Calculated properties

Q: What does PBEsol give for hexagonal BeTaSi (space group No. 194)?
A: The bulk modulus is 191 GPa.

Q: What does PBEsol give for tetragonal AgAlSi (space group No. 129)?
A: The bulk modulus is 87 GPa.

Q: What does PBEsol give for KI (space group Pm-3m)?
A: The bulk modulus is 15 GPa.
Measurements on it find a bulk modulus of 10.1 GPa (CsCl structure, high-pressure phase, equation-of-state fit extrapolated to zero pressure, high-pressure X-ray diffraction).

Q: What does PET-OMAD-S (machine-learned potential) give for trigonal Mg3LuSc2 (space group No. 164)?
A: The bulk modulus is 47 GPa.

Q: What does PBEsol give for InP (-1% uniaxial strain along [111])?
A: The bulk modulus is 69 GPa.
Experimentally, unstrained InP (F-43m) has a bulk modulus of 72.5 GPa.

Task: estimate the PBEsol result for hexagonal Mo3ZrN4 (space group No. 187).
Answer: bulk modulus 333 GPa

Task: estimate the PBEsol result for ScInN2 (space group P4/mmm) (+3.6% shear strain between [001] and [110]).
Answer: bulk modulus 195 GPa

Task: estimate the PBEsol result for cubic NbWMo2 (space group No. 225).
Answer: bulk modulus 268 GPa

Q: What does PBEsol give for Cu?
A: The bulk modulus is 165 GPa.
In experiments on it, the bulk modulus is 131 GPa.

Q: What does PBEsol give for cubic KZnF3 (at 6 GPa)?
A: The bulk modulus is 108 GPa.
Measurements on KZnF3 (Pm-3m) at ambient pressure find a bulk modulus of 77.6 GPa (from measured elastic constants).

Task: estimate the PBEsol result for trigonal ScAlN2 (space group No. 156) (+1.6% biaxial strain in the (0001) plane).
Answer: bulk modulus 139 GPa

Task: estimate the PBEsol result for YGaN2 (space group P-4m2) (+0.75% biaxial strain in the (110) plane).
Answer: bulk modulus 135 GPa